{"compound": "Mg2CdZnO4", "space_group": "I-42m", "method": "r2SCAN", "energy above hull (E_hull) [meV/atom]": 99, "energy of cohesion [eV atom⁻¹]": 4.28, "crystal density [g/cm^3]": 4.71}
{"compound": "ZrSn2Se4", "space_group": "Pbam", "method": "HSE06 + spin-orbit coupling", "number density of carriers of each sign without doping at 600 K [cm^-3]": 9.1e+15, "number density of carriers of each sign without doping at 900 K [cm^-3]": 4.2e+17}
{"compound": "ScAsS3", "space_group": "Pnma", "system": "holes", "method": "r2SCAN + spin-orbit coupling", "remark": "The undoped crystal's own electrons and holes change the coefficient by 10 μV/K or more up to 10¹⁸ per cm³ at 900 K, and the second set's often at heavier doping and lower temperature too. Those values hang on the gap, and on giving electrons and holes the same relaxation time. r2SCAN usually makes a gap too narrow. HSE06 gives these bands a gap of 1.58 eV", "thermopower S with 1e+18 carriers/cm³ at 600 K [uV/K]": 660, "thermopower S with 1e+19 carriers/cm³ at 600 K [uV/K]": 462, "thermopower S with 1e+20 carriers/cm³ at 600 K [uV/K]": 267, "thermopower S with 1e+21 carriers/cm³ at 600 K [uV/K]": 90}
{"compound": "AgCd2InSe4", "space_group": "I-42m", "system": "valence-band holes", "method": "r2SCAN + spin-orbit coupling", "remark": "The undoped crystal's own electrons and holes change the coefficient by 10 μV/K or more up to 10¹⁹ per cm³ at 900 K, and the second set's often at heavier doping and lower temperature too. Those values hang on the gap, and on giving electrons and holes the same relaxation time. r2SCAN usually makes a gap too narrow. HSE06 gives these bands a gap of 1.13 eV", "thermopower S with 1e+18 carriers/cm³ at 600 K [uV/K]": 607, "thermopower S with 1e+19 carriers/cm³ at 600 K [uV/K]": 419, "thermopower S with 1e+20 carriers/cm³ at 600 K [uV/K]": 239, "thermopower S with 1e+21 carriers/cm³ at 600 K [uV/K]": 107}
{"compound": "Ba2Fe2Ti4O13", "space_group": "C2/m", "system": "at 600 K", "method": "r2SCAN+U", "lattice thermal conductivity κ_L in the a direction [W/m-K]": 1.9, "lattice thermal conductivity along the b axis [W/m-K]": 2.9, "lattice thermal conductivity κ_l in the c direction [W/m-K]": 2.3}
{"compound": "Sr2V3O9", "space_group": "Cc", "method": "r2SCAN+U and HSE06", "stiffness coefficient c44 [GPa]": 34.0, "stiffness coefficient c55 [GPa]": 60.1, "stiffness coefficient c66 [GPa]": 27.9, "stiffness coefficient c15 [GPa]": -17.8, "stiffness coefficient c25 [GPa]": 2.3, "stiffness coefficient c35 [GPa]": -7.4}
{"compound": "KCrP2Se7", "space_group": "C2", "method": "r2SCAN+rVV10", "remark": "has imaginary modes", "minimum phonon frequency (negative if imaginary) [cm-1]": -15, "high-frequency edge of the phonon DOS [cm-1]": 483, "frequency of the uppermost LO branch as q → 0 [cm-1]": 479}
{"compound": "BaCa3Ge2", "space_group": "Pmc2_1", "system": "at 300 K", "method": "r2SCAN", "percentage ratio of third-order to harmonic forces under classical thermal sampling": 18, "100 × τ_4ph⁻¹/τ_total⁻¹ for heat-carrying modes": 16, "percentage of lattice thermal conductivity from wave-like tunnelling": 22}
{"compound": "K2NiP2", "space_group": "Cmcm", "method": "r2SCAN", "rms displacement u_rms of P along [100] at T = 298 K [Å]": 0.117, "b-axis RMS displacement of P at 298 K [Å]": 0.131, "√⟨u_c²⟩ of P at 298 K [Å]": 0.116}
{"compound": "Cr3Si-type triniobium aluminide", "method": "r2SCAN", "remark": "In frozen waves, with the same functional and other k-points, the mode nearest to the one at 112i cm⁻¹ lies at 89i, so that frequency is doubtful; In frozen waves, with the same functional and other k-points, the mode nearest to the one at 49i cm⁻¹ lies at 89i, so that frequency is doubtful", "elastic bulk modulus [GPa]": 165, "measured": "bulk modulus = 177 GPa (powder)"}
{"compound": "ErNi4Cd", "space_group": "F-43m", "method": "r2SCAN", "temperature coefficient of resistance (TCR) at room temperature [% per K]": 0.37, "electrical resistivity at 77 K [μΩ·cm]": 1.7, "electrical resistivity ρ at room temperature of a 8 nm wire oriented along the most favourable of the three axes [μΩ·cm]": 31, "current-weighted electron mean free path at room temperature [nm]": 11, "Drude scattering time τ at room temperature [fs]": 29, "electronic thermal conductivity from the Wiedemann–Franz law at room temperature [W/m-K]": 61}
{"compound": "CaCuMg14O16", "space_group": "Pmmm", "system": "at 300 K", "method": "r2SCAN", "κ_L along a in a single 100 nm grain [W/m-K]": 8.8, "b-axis κ_ph within one 100 nm crystallite [W/m-K]": 8.8, "intragrain lattice thermal conductivity along c for a grain size of 100 nm [W/m-K]": 7.0}